With GGA-PBEsol, we obtain for Mn3NiPdPt (space group Pmm2, No. 25) (remark: not the ground state) an electronic DOS in a window of about ±0.2 eV centered on the Fermi energy of 0.506 states/eV per atom, a degree of spin polarisation around EF of -39.71 % and a maximum site-projected spin moment of 3.965 μB. Calculations on In2AlGaO6 (space group R3) (-3% biaxial strain in the (0001) plane, other dimensions held) with GGA-PBE yield an average distance from each atom to its closest neighbor of 1.937 angstrom, a minimum first-shell coordination distance d_min of In of 2.088 angstrom and a distance from indium to the furthest atom in its first coordination sphere of 2.269 angstrom. Calculations on GeHg4S6 (space group Cc, No. 9) (-0.75% biaxial strain in the (001) plane) with HSE06@PBE yield a calculated E_gap of 1.12 eV. With PBE+U, we obtain for Cd2CoCs3F9 (space group Amm2, No. 38) a net spin moment of 0.20 μB per atom. With GGA-PBE, we obtain for Al2Ru (space group I4/mmm, No. 139) (at 5 GPa) (remark: without LO-TO splitting) a maximum zone-center phonon frequency (no LO-TO splitting) of 452 cm-1. Calculations on Ge2MgO4Sn (space group P4mm, No. 99) (at 3 GPa) with HSE06@PBE yield a calculated smallest direct gap of 2.751 eV. With TPSS, we obtain for FeW (space group Cmmm, No. 65) an electronic DOS in a window of about ±0.4 eV centered on the Fermi energy of 0.754 states/eV per atom and a maximum site-projected spin moment of 1.960 μB. Calculations on CsLi3S2 (space group P-3m1, No. 164) (+2% biaxial strain in the (0001) plane, other dimensions held) with PW91 yield an effective mass of electrons of 0.45 m_0. Calculations on NaBaF3 (space group Pm-3m) with r2SCAN meta-GGA yield a hole conductivity effective mass (directional harmonic mean) of 2.140 m_0. Calculations on ZrTiO4 (space group P-4m2) with DFT-LDA yield an average volume per atom of 10.1 Å³/atom. With MACE-MPA-0+D3(BJ) (machine-learned potential), we obtain for AlGa2InO6 (space group Cm, No. 8) an incompressibility of 140 GPa. Calculations on HfMo3N4 (space group P-3m1, No. 164) (-4.5% biaxial strain in the (0001) plane) with GGA-PBEsol yield an electronic DOS in a window of about ±0.2 eV centered on the Fermi energy of 0.338 states/eV per atom, a strain-induced change in total energy of 92.91 meV per atom and an average of the two in-plane principal stresses (tension taken as positive) of -35.07 GPa. Calculations on GePt4Si3 (space group R3m, No. 160) with GGA-PBE yield an electronic DOS in a window of about ±0.2 eV centered on the Fermi energy of 0.212 states/eV per atom. Calculations on CuN2RbTa (space group P-4m2, No. 115) with MACE-MPA-0 (machine-learned potential) (remark: without LO-TO splitting) yield a maximum zone-center phonon frequency (no LO-TO splitting) of 388 cm-1. With PBE+D3(BJ), we obtain for MoSe4W (space group P-6m2, No. 187) (-1.2% biaxial strain in the (0001) plane) an a-axis length of 3.240 angstrom, a unit-cell edge length c of 12.82 angstrom, a crystal density of 8.486 g cm⁻³, an average distance from each atom to its closest neighbor of 2.525 angstrom, a minimum first-shell coordination distance d_min of W of 2.529 angstrom and a distance from tungsten to the furthest atom in its first coordination sphere of 2.529 angstrom. Calculations on InO4ScZn (space group R3m, No. 160) (+3% biaxial strain in the (0001) plane, other dimensions held) with GGA-PBEsol (remark: without LO-TO splitting) yield a maximum zone-center phonon frequency (no LO-TO splitting) of 567 cm-1. Calculations on CsCl-type AuMg (+3.6% uniaxial strain along [001]) with revPBE+D3(BJ) yield a calculated E_gap of 0.00 eV. Calculations on W3MoO12 (space group Cm) (at 5 GPa) with SCAN yield an average volume per atom of 13.5 Å³/atom. Calculations on As3B4Bi5In4 (space group Pmm2, No. 25) with PET-MAD-S 1.6 (machine-learned potential) (remark: doubtful: it relaxed to a cell whose proportions differ from the given one's by over 8%) yield an average volume per atom of 25.8 Å³/atom. Calculations on ZB AsIn (-0.75% uniaxial strain along [111]) with PET-OMat-S+D3(BJ) (machine-learned potential) yield an average volume per atom of 28.5 Å³/atom. When unstrained AsIn (F-43m) is measured, the volume is 27.79 Å³/atom (diffraction). With PBE+D3(BJ), we obtain for Sb2Se3 (space group Pnma) (+2% biaxial strain in the (100) plane) (remark: doubtful) an effective mass of electrons of 0.30 m_0. When unstrained Sb2Se3 (Pnma) is measured, the electron mass is 2.2 m_e. With r2SCAN+D3(BJ), we obtain for InTe (space group P63/mmc, No. 194) a G_VRH of 12.82 GPa, an E_VRH of 32.41 GPa, an elastic modulus C11 of 54.84 GPa, an elastic modulus C12 of 17.46 GPa and an elastic modulus C13 of 9.00 GPa. With PBE0@PBE, we obtain for AlGaIn2S6 (space group P-6m2, No. 187) a calculated E_gap of 1.98 eV. With GGA-PBE, we obtain for Al2C4Nb3Ti3 (space group P3m1, No. 156) an electronic DOS in a window of about ±0.4 eV centered on the Fermi energy of 0.324 states/eV per atom. Calculations on AgInO8W2 (space group I-4, No. 82) with GGA-PBE yield a formation enthalpy of -1.69 eV atom⁻¹. With PBE0@PBE, we obtain for InGa3PAs3 (space group Pm) (-0.75% uniaxial strain along [010]) a calculated E_gap of 1.61 eV. Calculations on Sr2TiNbO6 (space group Fm-3m) (+0.5% uniaxial strain along [110]) with GGA-PBEsol yield a crystal density of 5.510 g cm⁻³, an average distance from each atom to its closest neighbor of 2.133 angstrom, a minimum first-shell coordination distance d_min of Nb of 1.991 angstrom, a distance from niobium to the furthest atom in its first coordination sphere of 1.995 angstrom and an average Poisson strain of -0.137 %. Calculations on Mo4S7Se (space group P3m1, No. 156) with r2SCAN meta-GGA (remark: doubtful: it includes the strain energy of another functional's geometry) yield a formation enthalpy of -0.94 eV atom⁻¹. With GGA-PBEsol, we obtain for HfO4Zr (space group I-4m2, No. 119) (remark: doubtful: two programs disagree under PBEsol) a birefringence (ne − no) of -0.036. With vdW-DF2, we obtain for GePbSn2 (space group P-4m2, No. 115) (remark: without LO-TO splitting) a maximum zone-center phonon frequency (no LO-TO splitting) of 167 cm-1. With GGA-PBEsol, we obtain for CSn2 (space group Imma, No. 74) a crystal density of 6.788 g cm⁻³, an average distance from each atom to its closest neighbor of 2.075 angstrom, an a-axis length of 2.806 angstrom, a lattice parameter b of 13.79 angstrom, a unit-cell edge length c of 6.309 angstrom and an average distance from the Sn site to its first coordination shell of 2.332 angstrom. With r2SCAN meta-GGA, we obtain for As4Ga3In (space group Amm2, No. 38) (+3% biaxial strain in the (001) plane) a strain-induced change in total energy of 13.72 meV per atom and an average of the two in-plane principal stresses (tension taken as positive) of 2.949 GPa.